{"compound": "V₄Al₅Ti₃Zr₄", "space_group": "I4mm", "method": "TM", "remark": "doubtful: it includes the strain energy of another functional's geometry", "formation energy [eV/atom]": -0.2}
{"compound": "Al₆Pt₂Mo₂Nb", "space_group": "Cm", "method": "DFT (r2SCAN)", "lattice constant a [Å]": 9.257, "lattice constant b [Å]": 3.768, "lattice constant c [Å]": 10.10, "density [g/cm³]": 8.219, "mean distance to the nearest neighbour [Å]": 2.628, "β of the conventional cell [°]": 106.3}
{"compound": "ordered GaTe₀.₅Se₀.₅", "space_group": "P6̄m2", "system": "P-6m2 order with 33% unlike pairs", "method": "r²SCANh", "theoretical band gap [eV]": 1.1, "experiment": "GaTe0.5Se0.5 (alloy, monoclinic, C2/m): band gap = 1.8 eV (nanostructure, photoluminescence)"}
{"compound": "CdLaCsS₃", "space_group": "Cmcm", "method": "DFT (PBEsol)", "remark": "doubtful", "hole mass (harmonic mean over directions) [m_e]": 0.841}
{"compound": "TiSOCl₆", "space_group": "P1̄", "system": "-2% biaxial strain in the (001) plane", "method": "SOGGA11", "theoretical smallest direct gap [eV]": 2.572}
{"compound": "Sn₂ZnNi₉", "space_group": "P4/mmm", "method": "DFT (PBEsol)", "remark": "without LO-TO splitting", "highest zone-center phonon frequency [cm-1]": 273}
{"compound": "In2Ga3P4Sb", "space_group": "Cm", "method": "DFT (r2SCAN)", "volume [Å³/atom]": 24}
{"compound": "Co5CuAl4", "space_group": "P4/mmm", "system": "at 2.5 GPa", "method": "rVV10", "volume [Å³/atom]": 11}